Calculated properties

| Crystal | Symmetry | Case | Method | Remark | V/N [A^3/atom] | experiment |
|---|---|---|---|---|---|---|
| HfRh3 | Pm-3m | pressurized to 15 GPa | PBEsol | - | 13.9 | HfRh3 (Pm-3m) at ambient pressure: volume = 14.96 Å³/atom (diffraction) |
| IrPd2NiGe2 | P-4m2 | +2.4% uniaxial strain along [100] | PBEsol | - | 14.4 | - |
| anatase-type zirconium dioxide | - | - | CHGNet 0.3.0 (machine-learned potential) | - | 14.9 | ZrO2 (P21/c): volume = 11.70 Å³/atom (diffraction) |
| L12 FeNi3 | - | biaxial ε_∥ = -2%, (001) plane | PBEsol | - | 10.4 | unstrained FeNi3 (Pm-3m): volume = 11.14 Å³/atom (diffraction) |
| Ruddlesden-Popper strontium orthostannate | I4/mmm | - | PET-OMAD-S (machine-learned potential) | - | 14.7 | - |
| WMo3S8 | Cm | uniaxial strain ε = -1% along [010] | GFN1-xTB (tight binding) | doubtful: it relaxed to a cell whose proportions differ from the given one's by over 8% | 17.3 | - |
| PSe | P-3m1 | uniaxial strain ε = +2.25% along [11-20] | LDA | - | 19.1 | - |
| In2GaSbAs2 | Cm | - | PBEsol | - | 28.3 | - |
| Mo2SbS2 | P21/m | - | CHGNet 0.3.0 (machine-learned potential) | - | 19.3 | volume = 18.68 Å³/atom (diffraction) |
| Sn2Si4C5Ge | P3m1 | - | PET-OMat-S (machine-learned potential) | - | 14.0 | - |
| Zr6CN3 | R3 | - | LDA | - | 14.0 | - |
| KScAg4O4 | I-4m2 | pressurized to 10 GPa | r²SCAN | - | 13.8 | - |
| ZrTi2N3 | Immm | biaxial ε_∥ = +0.5%, (001) plane | PBEsol | - | 10.3 | - |
| Zr2N | P42/mnm | - | PBEsol | - | 15.7 | - |
| GeSiO4 | Cmmm | uniaxial strain ε = -1.6% along [100] | PBEsol | - | 8.5 | - |
| HfCo5NiGe6 | Cmm2 | uniaxial strain ε = +2.25% along [100] | PBEsol | - | 12.9 | - |
| In2GaPAs2 | P3m1 | - | SevenNet-l3i5 (machine-learned potential) | - | 26.6 | - |
| shandite-type Co3InSnS2 | - | biaxial ε_∥ = +1.5%, (11-20) plane | PBE | - | 16.2 | - |
| Pb2P2O7 (lead(II) pyrophosphate) | P21/c | biaxial ε_∥ = +1.5%, (001) plane | MACE-MPA-0 (machine-learned potential) | - | 17.4 | unstrained Pb2P2O7 (P-1): volume = 13.86 Å³/atom (diffraction) |
| SiGe | I-4m2 | - | PBEsol | doubtful | 16.6 | - |
| CuAl4 | Ccce | - | PET-OMAD-S (machine-learned potential) | - | 16.6 | - |
| Ag6SnGe | Pmm2 | - | PBE | - | 18.7 | - |
| PtOTe | P3m1 | - | PBE+rVV10L | - | 16.6 | - |
| Pb2TiSnO6 | P4/mmm | - | PBEsol | - | 12.8 | - |
| MoSeTe | R3m | biaxial ε_∥ = +2%, (0001) plane | PET-OMat-S+D3(BJ) (machine-learned potential) | - | 22.5 | - |
| GaAlSb2 | P3m1 | - | PET-MAD-S 1.6 (machine-learned potential) | - | 29.2 | - |
| Pd (palladium) | - | biaxial ε_∥ = +1%, (001) plane | PBEsol | - | 14.6 | unstrained Pd (Fm-3m): volume = 14.71 Å³/atom (diffraction) |
| Te3O4 | Pmmm | pressurized to 8 GPa | MACE-MPA-0+D3(BJ) (machine-learned potential) | doubtful: it relaxed to a cell whose proportions differ from the given one's by over 8% | 19.1 | - |
| In2Ga3AlP6 | Cm | pressurized to 6 GPa | PBEsol | - | 18.6 | - |
| NiHgO4 | Amm2 | - | LDA | - | 10.4 | - |
| CsRbPtCl6 | F-43m | pressurized to 3 GPa | PET-OMat-S (machine-learned potential) | - | 26.2 | - |
| In3GaSbAs3 | R3m | biaxial ε_∥ = -0.5%, (0001) plane | PBE | - | 29.5 | - |